Simulation summary

LDA predicts that WMoCV (space group P3m1) has an E_f of 0.2 eV per atom.

PBE+D3 predicts that 2H-SnS2 (+0.5% biaxial strain in the (0001) plane) has a mean atomic volume of 23 A^3/atom.

When BP (F-43m) is measured, the formation enthalpy is -115 kJ/mol (give or take 0.024, from β-rhombohedral boron and white phosphorus, at 298 K, by fluorine combustion calorimetry). MS2 gives hexagonal BP (space group P6_3/mmc, hexagonal) an E_f of 0.9 eV per atom.

r2SCAN gives tetragonal CaNi2Si2 (space group I4/mmm, tetragonal) an out-of-plane (c-axis) ρλ product of 11.28 10⁻¹⁶ Ω m².

Experimentally, Tc (hexagonal, P63/mmc) has a density of 11.5 g/cm³ (293.15 K). PBEsol predicts that fcc Tc has a theoretical density of 11.59 g/cm^3, a mean nearest-neighbor separation of 2.707 Å, a lattice parameter a of 3.828 Å and an average Tc-site bond length (12 nearest neighbors) of 2.707 Å.

As measured, Pt2Al3 (P-3m1) has a = 4.207, c = 5.173 Å (Ni2Al3 type, powder XRD with LaB6 standard). As measured, Pt2Al3 (phase not stated) has a density of 9.862 g/cm³ (phase stable below 1794 K, X-ray). PBEsol gives trigonal Pt2Al3 (space group P-3m1, trigonal) a lattice parameter a of 4.203 Å, a length of lattice vector c of 5.187 Å, a theoretical density of 9.857 g/cm^3, a mean nearest-neighbor separation of 2.515 Å, a shortest Pt–neighbor distance in the first coordination shell of 2.500 Å and a longest Pt–X distance (X = first-shell neighbor) of 2.968 Å.

Experiment gives Nb (Im-3m) at ambient pressure a density of 8.57 g/cm³ (at STP). Experiment gives Nb (body-centred cubic, Im-3m) at ambient pressure a = 3.3 Å (300 K, X-ray diffraction). PBEsol gives Nb (at 8 GPa) a lattice parameter a of 3.227 Å, a theoretical density of 9.179 g/cm^3, a mean nearest-neighbor separation of 2.795 Å, a shortest Nb–neighbor distance in the first coordination shell of 2.795 Å, a longest Nb–X distance (X = first-shell neighbor) of 2.795 Å and a relative volume change of -3.910 %.

AM05 gives half-Heusler TiCoSb a theoretical lowest direct bandgap of 1.833 eV.